Computed values

Calculations on BaMgTe2 (space group P4/mmm) with HSE06 yield a calculated band gap of 0.4 eV.
Calculations on Mg₂ScWS₆ (space group R3) with PBEsol yield a density of states within about 0.4 eV of the Fermi level of 0.395 states/eV per atom, a shear modulus (Hill average) of 39.34 GPa, a Young's modulus (Hill average) of 102.3 GPa, an elastic constant C11 of 134.2 GPa, an elastic constant C12 of 57.75 GPa and an elastic constant C13 of 64.37 GPa.
Calculations on Ag₂InBS₄ (space group I4̄) (biaxially strained by +3% in the (001) plane) with WC yield a volume of 20 Å³/atom.
Calculations on GaAl₆N₄As₃ (space group R3m) with SCAN+rVV10 yield a density of states within about 0.4 eV of the Fermi level of 0.109 states/eV per atom.
With PBEsol on HSE06 bands + spin-orbit coupling, we obtain for rock-salt MgSe (space group Fm-3m) (-2% uniaxial strain along [111]) an electron mobility at 300 K (mean over directions) of 146.1 cm²/(V s), an electron mobility at 300 K (along the stress) of 140.3 cm²/(V s), an electron mobility at 300 K (across the stress, on average) of 148.9 cm²/(V s), a hole mobility at 300 K (mean over directions) of 41.22 cm²/(V s), a hole mobility at 300 K (along the stress) of 82.71 cm²/(V s) and a hole mobility at 300 K (across the stress, on average) of 20.48 cm²/(V s).
With PBEsol, we obtain for Ba₃MgO₄ (space group P6₃/mmc) a formation energy of -2.3 eV/atom.
Calculations on Al4BAs4Sb (space group R3m) with r2SCAN yield a formation energy of -0.3 eV/atom.
Calculations on LaAuZn₂Ga (space group I4mm) with BLYP yield a density of states within about 0.2 eV of the Fermi level of 0.506 states/eV per atom.
As measured, Mo (Im-3m) has a shear modulus of 120 GPa (bcc), a Young's modulus of 320 GPa (fiber), a C11 of 460 GPa (single crystal, 293 K, ultrasonic), a C12 of 172 GPa (single crystal, 293 K), a C44 of 110 GPa (bcc) and a Poisson's ratio of 0.32 (isotropic). With PET-OMAD-S (machine-learned potential), we obtain for bcc molybdenum a shear modulus (Hill average) of 92.32 GPa, a Young's modulus (Hill average) of 247.5 GPa, an elastic constant C11 of 425.0 GPa, an elastic constant C12 of 175.3 GPa, an elastic constant C44 of 75.31 GPa and a Poisson's ratio (Hill average) of 0.341.
Calculations on Au₂HPS₄ (space group P1) (same cell size and shape as Ag₂HPS₄) with sX-LDA yield a calculated smallest direct gap of 1.976 eV.
With SevenNet-l3i5 (machine-learned potential), we obtain for MgNiIn (space group I4mm) (remark: without LO-TO splitting) a highest zone-center phonon frequency of 286 cm-1.
With HSE06, we obtain for RbK5P2 (space group P3m1) (+0.75% biaxial strain in the (0001) plane) a volume of 37 Å³/atom.
With HSE06, we obtain for Zr₅CN₄ (space group P6̄m2) a calculated band gap of 0.0 eV.
Calculations on ordered In₀.₅Al₀.₅P₀.₂₅As₀.₇₅ (space group P3m1) (+2.4% biaxial strain parallel to (101̄0), zero out-of-plane strain) with PET-MAD-S 1.6 (machine-learned potential) yield an energy relative to the unstrained cell of 13.56 meV/atom and a mean in-plane stress, positive in tension of 3.452 GPa.
Calculations on RbZnAs (space group P63/mmc) (on the lattice of KZnAs) with PBEsol (remark: doubtful) yield a mean electronic relative permittivity of 12.29 and a long-wavelength refractive index (mean over directions) of 3.505.
With PBEsol, we obtain for Ti₄Ga₃ (space group P6/mmm) an elastic constant C33 of 255.4 GPa, an elastic constant C44 of 99.89 GPa, a Poisson's ratio (Hill average) of 0.188, a longitudinal speed of sound in a polycrystal of 6.560 km/s, a transverse speed of sound in a polycrystal of 4.065 km/s and an elastic Debye temperature of 538.0 K.
With r2SCAN, we obtain for Hf₃Si₄C₇ (space group R3m) a mean electronic relative permittivity of 10.53 and a long-wavelength refractive index (mean over directions) of 3.244.
With PBEsol, we obtain for RuCu₂Al₃ (space group P4/mmm) (remark: without LO-TO splitting) a highest zone-center phonon frequency of 398 cm-1.
Calculations on manganese(II) oxide (space group Cmc2₁) with HSE06 yield a longest distance from Mn to its first shell of neighbours of 2.050 Å.
With PBEsol, we obtain for BaIr₂Cu (space group R3m) (biaxially strained by -1.2% in the (0001) plane) a volume of 22 Å³/atom.
Calculations on Na₂TlInBr₄ (space group P2/m) with r2SCAN yield a calculated band gap of 2.7 eV.
Calculations on Mg₃Hg₂ZnS₆ (space group P3m1) with PET-MAD-S 1.6 (machine-learned potential) yield an elastic constant C44 of 16.85 GPa, a Poisson's ratio (Hill average) of 0.354, a longitudinal speed of sound in a polycrystal of 4.401 km/s, a transverse speed of sound in a polycrystal of 2.092 km/s and an elastic Debye temperature of 245.4 K.
Calculations on AuCuCoSn (space group P3m1) (pressurized to 5 GPa) with r2SCAN yield a density of states within about 0.2 eV of the Fermi level of 0.537 states/eV per atom, a mean Fermi velocity of 4.015 10⁵ m/s, a Drude plasma energy (mean over directions) of 4.031 eV, a Drude plasma energy (in the basal plane) of 4.322 eV, a Drude plasma energy (along c) of 3.374 eV and a resistivity times mean free path, ρλ (mean over directions) of 13.94 10⁻¹⁶ Ω m².
Calculations on WRuCu₂ (space group Cmcm) with HSE06 yield a calculated band gap of 0.0 eV.
Calculations on indium vanadate (space group I4₁/a) with GW (G0W0@r²SCAN) yield a calculated band gap of 3.2 eV.
Calculations on WPO₄ (space group Amm2) with HSE06 yield a density of states within about 0.4 eV of the Fermi level of 0.247 states/eV per atom.
Calculations on TiPdIn (space group Cmcm) with PBEsol (remark: without LO-TO splitting) yield a highest zone-center phonon frequency of 243 cm-1.
Calculations on ScNi2P2 (space group I4/mmm) with r2SCAN yield a lattice constant a of 3.736 Å, a lattice constant c of 9.243 Å, a density of 5.774 g/cm³ and a mean distance to the nearest neighbour of 2.344 Å.
With r²SCAN+rVV10, we obtain for NbAu₅ (space group Cmmm) a volume of 17 Å³/atom.
With SevenNet-l3i5 (machine-learned potential), we obtain for ordered HgSe₀.₄Te₀.₆ (space group R3m) (-0.75% uniaxial deformation along [11̄00]) (remark: without LO-TO splitting) a highest zone-center phonon frequency of 157 cm-1.
Calculations on SrAuNiZn (space group R3m) with PBEsol (remark: doubtful) yield a resistivity from phonons at 300 K (in the basal plane) of 28.09 μΩ cm, a resistivity from phonons at 300 K (along c) of 139.3 μΩ cm, an electron-phonon coupling constant λ of 0.744 and an electrons' mean free path at 300 K of 3.558 nm.
Measurements on unstrained HfCo2Ga (Fm-3m) find a saturation moment per atom of 0.15 μB. Calculations on HfCo₂Ga (space group Fm3̄m) (-1% uniaxial deformation along [111]) with AM05 yield a net magnetic moment of 0.2 μB/atom.